First-principles data

Task: estimate the GGA-PBE result for TaWMo (Fmm2).
Answer: electronic density of states near the Fermi level (within about 0.2 eV) 0.477 states/eV per atom and mean carrier speed at the Fermi energy 7.843 10⁵ m/s

Task: estimate the GGA-PBE result for ordered In0.25Ga0.75Te (I-42m).
Answer: average volume per atom 29.9 Å³/atom

Task: estimate the GGA-PBE result for the (11-20) surface of PbSn (R-3m) (8.5 Å film).
Answer: work function φ 3.49 eV

Q: What does GGA-PBEsol give for a sheet of As (remark: doubtful: the cell's symmetry or starting geometry may have kept it from a lower structure)?
A: The electron affinity is 3.89 eV.

Q: What does vdW-DF give for neutral Li at an interstitial site in anti-Ruddlesden-Popper Ca4Sb2O (35-atom cell, chemical potentials of the pure elements)?
A: The defect formation energy is 0.85 eV.

Task: estimate the r²SCAN result for neutral interstitial Al in AgCd2AlTe4 (Pmm2) (supercell of 32 atoms).
Answer: largest atomic shift in the host crystal 0.656 Å

Task: estimate the BLYP result for the (110) face of delta-titanium hydride (7.7 Å thick layer).
Answer: work function φ 3.01 eV

Q: What does GGA-PBEsol give for a neutral Fe vacancy defect in FeCo3 (P4/mmm) (supercell of 32 atoms)?
A: The avg. 1NN radial relaxation around the defect (+ outward, − inward) is -0.056 Å and the largest atomic shift in the host crystal is 0.172 Å.

Task: estimate the rVV10 result for CaHfSi2 (Amm2).
Answer: DOS(EF) 0.420 states/eV per atom and mean carrier speed at the Fermi energy 4.693 10⁵ m/s

Q: What does GGA-PBEsol give for a neutral Hf vacancy defect in Hf3As2S3 (P-62m) (supercell of 24 atoms)?
A: The electronic density of states near the Fermi level (within about 0.4 eV) is 0.188 states/eV per atom.

Q: What does SevenNet-l3i5 (machine-learned potential) give for hcp sodium?
A: The average volume per atom is 36.9 Å³/atom.
Experimentally, Na (P63/mmc) has a volume of 37.81 Å³/atom (5 K, diffraction).

Task: estimate the GGA-PBEsol result for Ba2PtAuAs2 (P-6m2).
Answer: unit-cell edge length a 4.399 Å and length of lattice vector c 9.372 Å